Formula & Symmetry & System & Functional & Remark & Formation energy [eV atom⁻¹] & experiment \\
\hline
Hf$_2$VN$_3$ & P$\bar{3}$m1, No. 164 & - & r2SCAN-L & doubtful: it includes the strain energy of another functional's geometry & -1.60 & - \\
Hf$_2$NbTe$_6$ & C2/m, No. 12 & - & BEEF-vdW & - & -0.63 & - \\
PdPtGe2S8 & C2/m & - & rev-vdW-DF2 & - & -0.41 & - \\
CoPTe & P213 & - & r²SCAN & - & -0.25 & - \\
lutetium phosphate & P4/nbm, No. 125 & - & r2SCAN+rVV10 & - & -3.23 & LuPO4 (I41/amd): formation enthalpy = -1956 kJ/mol (powder, 298.15 K, oxide-melt solution calorimetry) \\
Ga$_2$AlP$_2$Sb & Cm, No. 8 & - & GGA-PBEsol & - & -0.31 & - \\
LiAgCuPS$_4$ & Aem2, No. 39 & - & HSE & - & -0.56 & - \\
orthorhombic iron tetraboride & - & - & HSE & - & 0.03 & - \\
SrMg$_5$O$_6$ & C2/m, No. 12 & - & r²SCAN & - & -2.87 & - \\
Sc3RuGa2Zn3 & P-62m & - & PET-MAD-S 1.6 (machine-learned potential) & - & -0.51 & - \\
MgSc$_4$PtCu$_2$ & R$\bar{3}$m, No. 166 & - & BEEF-vdW & doubtful: it includes the strain energy of another functional's geometry & -0.45 & - \\
Y$_4$HfC$_4$N & I4/m, No. 87 & - & GGA-PBEsol & - & -0.55 & - \\
Mg$_2$Cd$_4$S$_5$Te & Cm, No. 8 & - & PET-OMAD-S (machine-learned potential) & - & -0.79 & - \\
Al2Se2S & P1 & - & r²SCAN & - & -1.08 & - \\
Rh$_2$ZnGe & P4/mmm, No. 123 & - & LDA & doubtful: it includes the strain energy of another functional's geometry & -0.48 & - \\
SrCuZnGe2 & P4/nmm & - & MACE-MPA-0 (machine-learned potential) & - & -0.35 & - \\
MgHg5SeTe5 & Cm & - & MS1 & doubtful: it includes the strain energy of another functional's geometry & -0.36 & - \\
BaMn$_2$Bi$_2$ & P2$_1$/m, No. 11 & - & HSE & not the ground state; doubtful: it relaxed to a cell whose proportions differ from the given one's by over 8% & -0.46 & - \\
TiNbSi$_4$ & C2/m, No. 12 & - & PET-OMAD-S (machine-learned potential) & - & -0.61 & - \\
Sc$_3$Pd$_2$Al$_2$Ga$_2$ & Pm, No. 6 & - & SevenNet-0 (machine-learned potential) & - & -0.81 & - \\
Cd$_3$ZnS$_3$Te & R3m, No. 160 & - & PET-MAD-S 1.6 (machine-learned potential) & - & -0.76 & - \\
TiV$_6$Mo$_5$ & Cmmm, No. 65 & - & GGA-PBEsol & - & -0.10 & - \\
niobium ditelluride & P6$_3$/mmc, No. 194 & atomically thin sheet, 1 layer & rev-vdW-DF2 & doubtful: it includes the strain energy of another functional's geometry & -0.32 & - \\
La2SnO5 & Pbam & - & HSE & - & -2.82 & - \\
SnAsTe$_3$ & P2$_1$/m, No. 11 & - & r2SCAN-L & doubtful: it includes the strain energy of another functional's geometry & -0.06 & - \\
Sr$_6$SnGeO$_2$ & Imm2, No. 44 & - & HSE & - & -1.53 & - \\
Ga$_2$AlN$_2$P & Imm2, No. 44 & - & r²SCAN & - & -0.62 & - \\
ScVFe$_2$ & P4/mmm, No. 123 & - & LDA & doubtful: it includes the strain energy of another functional's geometry & -0.24 & - \\
YTi$_2$Ni$_9$ & R$\bar{3}$m, No. 166 & - & r²SCAN & - & -0.33 & - \\
Ti$_6$NbBi & Amm2, No. 38 & - & r²SCAN & - & -0.05 & - \\
Sn3CuAg2 & R-3c & - & r2SCAN-L & doubtful: it includes the strain energy of another functional's geometry & 0.11 & - \\
La$_3$Zn$_2$CdGa$_9$ & F222, No. 22 & - & BEEF-vdW & - & -0.48 & - \\